Q: What does MACE-MPA-0 (machine-learned potential) give for Ba2MoCuN (P4/mmm, no. 123)?
A: The formation energy from the elements is 0.03 eV atom⁻¹.

Q: What does PET-OMat-S (machine-learned potential) give for Ag5Cu3 (P4/mmm, no. 123)?
A: The modulus of rigidity (Hill average) is 26.95 GPa, the isotropic Young's modulus in the Voigt–Reuss–Hill (VRH) scheme is 74.19 GPa, the stiffness matrix element C11 is 131.7 GPa, the stiffness matrix element C12 is 73.72 GPa, the stiffness matrix element C13 is 93.99 GPa and the stiffness matrix element C33 is 111.9 GPa.

Q: What does PBEsol give for LiIrSe2 (R-3m, no. 166) (+3% isotropic strain within the (11-20) plane) (remark: without LO-TO splitting)?
A: The top zone-centre optical mode is 216 cm⁻¹.

Q: What does PBEsol give for VNi (P21/m, no. 11) (uniaxially strained by +0.8% along [010])?
A: The average DOS within approximately ±0.2 eV of the Fermi level is 1.225 states/eV per atom, the average band velocity magnitude at E_F is 2.488 10⁵ m/s, the E_strain is 0.764 meV per atom and the longitudinal stress in uniaxial tension (+) or compression (−) is 2.516 GPa.

Task: estimate the LDA result for Cd2Zn4S3Se3 (P3m1).
Answer: cell volume per atom 21.8 Å^3/atom

Task: estimate the r2SCAN result for ScTiIr (P-62m, no. 189) (remark: doubtful).
Answer: ρ(300 K) 184.3 μΩ·cm

Q: What does PBEsol give for TaPd2 (C2/m, no. 12)?
A: The cell volume per atom is 15.3 Å^3/atom.
Experiment gives TaPd2 (Immm) a volume of 15.36 Å³/atom (diffraction).

Task: estimate the PBEsol result for GaScIn2N4 (I4/mmm, no. 139) (at 8 GPa) (remark: without LO-TO splitting).
Answer: top zone-centre optical mode 610 cm⁻¹

Q: What does HSE06 give for MgYAlSi2 (P3m1, no. 156)?
A: The cell volume per atom is 21.2 Å^3/atom.

Q: What does HSE06 give for AuIn2 (I4/mcm, no. 140) (remark: without LO-TO splitting)?
A: The top zone-centre optical mode is 145 cm⁻¹.

Q: What does MACE-MPA-0 (machine-learned potential) give for TiNb2Mo3 (Cmmm, no. 65)?
A: The lowest Γ-point phonon frequency excluding acoustic modes (imaginary reported as negative) is 130.8 cm⁻¹.

Task: estimate the PBEsol result for MnGaGe (P4/nmm, no. 129) (-3.6% isotropic strain within the (100) plane) (remark: without LO-TO splitting).
Answer: top zone-centre optical mode 309 cm⁻¹

Task: estimate the r2SCAN result for InAl3P2Sb2 (Cmm2, no. 35).
Answer: cell volume per atom 25.9 Å^3/atom

Q: What does PBEsol give for Nb3W3Mo3MnFe2 (Imm2, no. 44)?
A: The average DOS within approximately ±0.4 eV of the Fermi level is 0.754 states/eV per atom, the spin polarization near the Fermi level is 25.89 %, the largest normal-mode wavenumber at the simulation cell's Brillouin-zone center is 264.9 cm⁻¹, the maximum local spin moment is 1.226 Bohr magnetons and the formation energy referenced to the F-43m phases of NbWMoMn and NbWMoFe is 0.146 meV per atom.

Q: What does r2SCAN give for W8Hg (I4/mmm, no. 139) (at the lattice parameters of Ta8Hg) (remark: without LO-TO splitting)?
A: The top zone-centre optical mode is 187 cm⁻¹.

Q: What does BLYP give for K3In2Br5 (I4/mmm, no. 139) (strained +2.25% in shear between [110] and [001])?
A: The E_strain is 0.330 meV per atom and the shear stress is 0.120 GPa.

Task: estimate the PBEsol+D3(BJ) result for InSbTe2Se (P21/m) (remark: doubtful: it includes the strain energy of another functional's geometry).
Answer: formation energy from the elements -0.03 eV atom⁻¹

Task: estimate the PBEsol result for Ag2CuSbS4 (I-42m, no. 121).
Answer: cell volume per atom 21.7 Å^3/atom

Q: What does r2SCAN give for MgZr2Zn (P4/mmm)?
A: The cell volume per atom is 19.9 Å^3/atom.

Task: estimate the rMS-RPBEl result for Ba2NbS2Se2 (I4/mmm, no. 139).
Answer: theoretical band-gap energy 0.00 eV

Q: What does PBEsol+SOC give for VIr2Zn (P4/mmm, no. 123)?
A: The theoretical band-gap energy is 0.00 eV.

Q: What does PBEsol give for ScGaAl2N4 (Pmm2, no. 25)?
A: The ε_s is 10.4.

Task: estimate the r2SCAN result for BaCu2TiS3Se (P1, no. 1) (remark: doubtful).
Answer: electron band mass 1.32 m₀

Task: estimate the PBEsol result for MgLa3Y2 (P4/mmm, no. 123) (uniaxially strained by -0.75% along [110]) (remark: without LO-TO splitting).
Answer: top zone-centre optical mode 198 cm⁻¹

Task: estimate the PBEsol result for Sr2CrNbO6 (C2/m) (remark: not the ground state).
Answer: total magnetic moment per atom 0.30 μB/atom

Q: What does PBEsol give for CsNaLiAs (R3m, no. 160)?
A: The bulk modulus B_0 is 14 GPa.

Q: What does r2SCAN give for RbIF (I4/mmm, no. 139) (at the lattice parameters of CsIF)?
A: The theoretical minimum direct energy gap is 1.976 eV.

Task: estimate the AM05 result for Ba2SnO4 (P21/m) (at 4 GPa).
Answer: cell volume per atom 18.4 Å^3/atom
Experiment gives Ba2SnO4 (I4/mmm) at ambient pressure a volume of 16.17 Å³/atom (diffraction).

Q: What does r2SCAN give for LiCaCoH6 (F-43m, no. 216) (+2% isotropic strain within the (110) plane)?
A: The ε_s is 12.8.

Task: estimate the r2SCAN result for rock-salt AgCl (Fm-3m).
Answer: ε_s 10.9
In experiments on it, the static permittivity is 11.2 (293 K, at 10 kHz).

Task: estimate the r2SCAN result for MgAg2SiS4 (I-42m, no. 121).
Answer: lowest Γ-point phonon frequency excluding acoustic modes (imaginary reported as negative) 50.45 cm⁻¹, mean high-frequency relative permittivity 5.277, direction-averaged n(0) 2.297 and refractive index difference n_e − n_o 0.144

Q: What does PET-OMAD-S (machine-learned potential) give for W4Ru (I4/m, no. 87)?
A: The cell volume per atom is 15.3 Å^3/atom.